In the lab, unstrained KNbO3 (P4mm) shows a volume of 12.98 Å³/atom (diffraction). rhombohedral KNbO₃ (R3m) (under biaxial strain of -1% in the (112̄0) plane) was studied in DFT-PBEsol, where its average volume per atom equals 12.7 Å^3/atom.